Simulation summary

[TPSS] ScGa3O6 (Cm): calculated minimum direct energy gap = 2.938 eV
[MACE-MPA-0 (machine-learned potential)] copper: atomic volume = 12.1 Å³ per atom [experiment: volume = 11.81 Å³/atom (diffraction)]
[r2SCAN] Zn6Te5S (P31m): atomic volume = 26.9 Å³ per atom
[rev-vdW-DF2] PbCdSe2 (P4mm): N(E) within ~0.2 eV of EF = 0.173 states/eV per atom, mean Fermi velocity ⟨vF⟩ = 5.378 10⁵ m/s
[LDA] ordered Cd0.5Zn0.5S (P-4m2), +1% uniaxial strain along [110]: ⟨ε⊥⟩ = -0.392 %
[LDA] HfMoN2 (P-6m2): atomic volume = 10.3 Å³ per atom
[PBEsol] Cs3ZnBr5 (I4/mcm): calculated electronic band gap = 3.71 eV
[r2SCAN] tantalum(IV) telluride, two-dimensional crystal (remark: doubtful): electron work function = 4.50 eV
[PBEsol] scandium orthoaluminate (C2/m), -2.25% uniaxial strain along [100]: atomic volume = 11.1 Å³ per atom [experiment: unstrained ScAlO3 (Pnma): volume = 9.30 Å³/atom (293 K, diffraction)]
[PBE0] C (Ia-3): calculated electronic band gap = 4.32 eV [experiment: C (diamond, Fd-3m): band gap = 5.47 eV (300 K)]
[PET-OMAD-S (machine-learned potential)] GeBiGaSe4 (I-4m2): formation energy per atom = -0.21 eV per atom
[r2SCAN+rVV10] GeSc2Se2Te2 (R-3m), at 4 GPa: atomic volume = 25.7 Å³ per atom
[PBEsol] CaAl2ZrO6 (P4/mmm): calculated electronic band gap = 1.75 eV
[PBE] MgZrAgTl (F-43m) (remark: without LO-TO splitting): ω_max(Γ) = 195 cm^-1
[PBE] TiNbB2 (P4/mmm): product of resistivity and electron mean free path, averaged over directions = 9.254 10⁻¹⁶ Ω m², product of resistivity and electron mean free path in the ab plane = 9.307 10⁻¹⁶ Ω m², ρλ along the c-axis = 9.149 10⁻¹⁶ Ω m², ν_VRH = 0.248, longitudinal wave speed cL in a polycrystal = 8.098 km s⁻¹, transverse acoustic velocity vT in polycrystalline form = 4.688 km s⁻¹
[PBEsol] barium monogermanide (Cmcm): N(E) within ~0.2 eV of EF = 0.340 states/eV per atom, mean Fermi velocity ⟨vF⟩ = 3.342 10⁵ m/s
[PET-MAD-S 1.6 (machine-learned potential)] ordered Au2PbP1.5Sb0.5 (Cm), +1% uniaxial strain along [100]: energy relative to the unstrained structure = 0.830 meV per atom, uniaxial tensile stress (negative in compression) = 1.093 GPa
[PET-OMAD-S (machine-learned potential)] GeCP2H5I3 (Amm2) (remark: doubtful: it relaxed to a cell whose proportions differ from the given one's by over 8%): atomic volume = 21.9 Å³ per atom
[SevenNet-l3i5 (machine-learned potential)] CoPdF4 (Cmmm): Hill-averaged shear modulus GH = 12.78 GPa, Hill Young's modulus EH = 36.94 GPa
[PBEsol] zinc chromite (I41/amd): magnetic moment = 0.00 Bohr magnetons per atom
[TPSS] ZrNiH2 (Cmmm) (remark: doubtful: it includes the strain energy of another functional's geometry): formation energy per atom = -0.34 eV per atom
[PBE] ordered In0.4Ga0.6As (C2) (remark: without LO-TO splitting): ω_max(Γ) = 241 cm^-1 [experiment: In0.4Ga0.6As (alloy, F-43m): highest zone-centre phonon = 260 cm⁻¹ (far-infrared reflectivity)]
[r2SCAN] Ni3Sn2Sb2 (C2/m), +3% uniaxial strain along [001]: N(E) within ~0.2 eV of EF = 0.400 states/eV per atom, energy relative to the unstrained structure = 5.085 meV per atom, uniaxial tensile stress (negative in compression) = 2.858 GPa
[LDA] ordered PbZr0.5Ti0.5O3 (Amm2), +2% uniaxial strain along [010], other dimensions held: average electron effective mass = 0.31 m_e
[r2SCAN] La2YTaO7 (Cmmm): atomic volume = 14.7 Å³ per atom
[PBEsol+D3(BJ)] antimony tritelluride (R-3m), +2% biaxial strain in the (0001) plane: energy relative to the unstrained structure = 5.822 meV per atom, mean in-plane stress σ∥ (positive = tensile) = 1.452 GPa
[PBE] CuAu-ordered GaP0.5As0.5: ρ = 4.580 g cm⁻³, mean distance to the closest neighbouring atom = 2.421 Å, a-axis lattice constant = 3.977 Å, length of lattice vector c = 5.624 Å, ⟨d⟩ from the Ga site to its 4 NNs = 2.436 Å
[GW (G0W0@PBE)] HfPtS4 (P2/m): calculated minimum direct energy gap = 1.655 eV
[PBEsol] Zr2WVO8 (Cmmm), -0.5% biaxial strain in the (001) plane: magnetic moment = 0.25 Bohr magnetons per atom
[PBEsol] WAl2B2 (Imm2): calculated electronic band gap = 0.00 eV
[HSE03] Sc2Se2Te, two-dimensional crystal, -1.5% biaxial strain in its plane (remark: doubtful): ionization potential = 5.63 eV
[CHGNet 0.3.0 (machine-learned potential)] ordered Ga0.5Al0.5N (P3m1), +2% uniaxial strain along [0001]: energy relative to the unstrained structure = 3.237 meV per atom, uniaxial tensile stress (negative in compression) = 4.600 GPa